Simulation summary

| Formula | Symmetry | Functional | V/N [Å³ per atom] | experiment |
|---|---|---|---|---|
| tetragonal CaMgSi (calcium magnesium silicide) | P4/nmm | r2SCAN | 23.3 | CaMgSi (Pnma): volume 22.68 Å³/atom (100 K, diffraction) |
| K2TeSe2 | Imm2 | r2SCAN | 31.8 | - |
| tetragonal LiPdH | I41md | PBEsol | 10.0 | - |
| PbSnSeS | P4mm | rev-vdW-DF2 | 27.4 | - |
| tetragonal Cd2TeI2 | I-4m2 | r2SCAN+rVV10 | 38.6 | - |
| tetragonal BiGeTe | P4/nmm | r2SCAN | 29.6 | - |
| monoclinic NaAg(IO3)2 | P21/c | r2SCAN | 15.1 | - |
| hexagonal Ru3B | P-6m2 | r2SCAN | 11.8 | - |
| tetragonal PdGa2Al3 | I4cm | r2SCAN | 16.8 | - |
| Pb3Zn17S17 | P3m1 | r2SCAN | 20.7 | - |
| orthorhombic CaIrGa | Pnma | PBE | 19.7 | - |
| tetragonal SrSnP | P4/nmm | r2SCAN | 28.7 | - |